Within r2SCAN, a zinc-on-silver substitution in AgIBr2 in C2/m (1-in-8 replacement) is found to have an a of 7.439 Å, a b of 4.212 Å, a cell parameter along the c axis of 8.077 Å, an average of the 6 shortest interatomic distances from the doping site of 2.698 Å and a change in average atomic volume of -0.877 %.

A two-dimensional structure of InSiTe3 in P-31m (1-layer-thick film) was studied in PBEsol+D3, where its reciprocal of the direction-averaged inverse hole effective mass equals 0.290 m0.

Within PBEsol, a neutral gallium antisite on the tellurium site in a sheet of Ga2TeSe (32 atoms per supercell) (remark: doubtful) is found to have a cell spin magnetic moment of 0.500 μB and a maximum local spin moment of 0.061 μB.

Within r2SCAN+SOC, Ca3Ga4Al2 in C2/m (remark: doubtful: it includes the strain energy of another functional's geometry) is found to have a formation energy of -0.50 eV/atom.

a Gd2S3-type Sc2O3(100) slab (5.6 Å thin film) was studied in HSE06, where its electron affinity χ equals 2.54 eV.

CuMgP in P63mc was studied in HSE12s, where its calculated band gap equals 0.99 eV.

weissbergite (TlSbS2) in P-1 was studied in r2SCAN, where its mean atomic volume equals 27.9 Å^3/atom. In the lab, TlSbS2 (P-1) shows a volume of 26.66 Å³/atom (diffraction).

Within r2SCAN, ZnSnSb2 in I-42d is found to have an a of 6.325 Å and a cell parameter along the c axis of 12.63 Å. When ZnSnSb2 (I-42d) is measured, a = 6.28, c = 12.56 Å (chalcopyrite).

a SnAgSb(110) slab in F-43m (4.8 Å thin film) was studied in HSE06 (remark: doubtful: it includes the strain energy of another functional's geometry), where its surface energy per unit area equals 0.42 J/m^2.

Within r2SCAN0, a bismuth-on-magnesium substitution in wurtzite MgSe (1-in-24 replacement) is found to have a calculated HOMO-LUMO gap of 2.347 eV, a cell spin magnetic moment of 1 μB and a maximum local spin moment of 0.394 μB.

Within r2SCAN, Y3LaN4 in Pm-3m is found to have a mass density of 6.081 g/cc, a mean nearest-neighbour (NN) spacing of 2.507 Å, an a of 5.014 Å, a mean La–neighbor distance (6 nearest neighbors) of 2.507 Å and a mean Y–neighbor distance (6 nearest neighbors) of 2.507 Å.

an AgCaSb(010) slab in Pnma (4.6 Å thin film) was studied in HSE12, where its electron affinity χ equals 3.04 eV.

Neutral interstitial nitrogen in AuMn2C in P63/mmc (32-atom supercell, elemental reference states) was studied in PET-OMat-S (machine-learned potential), where its E_f equals 1.57 eV.

a Cu8Co(110) slab in I4/mmm (10.6 Å thin film) was studied in r2SCAN, where its surface energy per unit area equals 1.77 J/m^2.

Within HSE06, NbCoAl in Pnma (remark: doubtful: it includes the strain energy of another functional's geometry) is found to have a formation energy of -0.17 eV/atom.

Within optB88-vdW, a neutral manganese antisite on the rhodium site (next to 6 Ga and 2 Mn) in Ga2Rh3Mn in P-3m1 (36-atom supercell, elemental reference states) (remark: doubtful: it includes the strain energy of another functional's geometry) is found to have an E_f of 1.35 eV.

Within r2SCAN+rVV10, a neutral Br vacancy (next to 1 Br) in Cs2AuBr7 in I4/mmm (30-atom cell) is found to have a calculated width of the largest electronic gap close to EF of 0.913 eV and a calculated HOMO-LUMO gap of 0.000 eV.

The (001) surface plane of linzhiite (FeSi2) (20.4 Å thin film) was studied in HSE06, where its electronic DOS in a window of about ±0.2 eV centered on the Fermi energy equals 0.224 states/eV per atom.

The (010) surface of Nb2IrPdSi2 in Pmc21 (14.6 Å film) was studied in PBEsol, where its electronic DOS in a window of about ±0.2 eV centered on the Fermi energy equals 0.711 states/eV per atom.

Within HISS, W5Ag in Cmmm is found to have a calculated band gap of 0.00 eV.

Within HSE06, La4Y2O9 in Cm is found to have a calculated width of the largest electronic gap close to EF of 5.351 eV and a calculated HOMO-LUMO gap of 5.351 eV.

Within PBEsol, a neutral indium vacancy in BiInPt5 in P4/mmm (28 atoms per supercell) is found to have an electronic DOS in a window of about ±0.4 eV centered on the Fermi energy of 0.546 states/eV per atom.

a RuHf2Si2(100) slab in P4/mbm (9.4 Å thin film) was studied in TM, where its workfunction equals 4.17 eV.

Within HSEsol, AlSr3O4H in I4/mcm is found to have a calculated width of the largest electronic gap close to EF of 5.894 eV and a calculated HOMO-LUMO gap of 5.894 eV.

a CuGdO2(11-20) slab in R-3m (5.4 Å thin film) was studied in r2SCAN, where its surface energy per unit area equals 1.10 J/m^2.

AgLaOSe in P4/nmm was studied in HSE06, where its calculated Eg^dir equals 2.156 eV.

A neutral sulfur antisite on the selenium site (site 3 of 3) in Pt3TeS2Se3 in Cm (27-atom supercell, elemental reference states) was studied in rVV10, where its E_f equals -0.17 eV.

Within TASK, a HgMgS2(010) slab in Pmc21 (21.0 Å thin film) is found to have a VBM depth below vacuum of 6.52 eV.

Mn2CsFrBr6 in P-6m2 was studied in Hartree-Fock (remark: not the ground state), where its net spin moment equals 1.00 μ_B/atom.

Zr2TiSnS2Se6 in P1 was studied in rVV10, where its electronic DOS in a window of about ±0.4 eV centered on the Fermi energy equals 0.230 states/eV per atom and its ΔH_mix relative to ZrSnSSe3 (Cm) and ZrTiSSe3 (Cm) equals 4.285 meV atom⁻¹.

In8N5As3 in P3m1 was studied in r2SCAN, where its electronic DOS in a window of about ±0.4 eV centered on the Fermi energy equals 0.084 states/eV per atom.

Within r2SCAN, ZnPd5 in C2/m is found to have an a of 4.766 Å, a b of 8.243 Å, a cell parameter along the c axis of 4.759 Å, a mass density of 11.29 g/cc, a mean nearest-neighbour (NN) spacing of 2.726 Å and a mean Zn–neighbor distance (12 nearest neighbors) of 2.743 Å.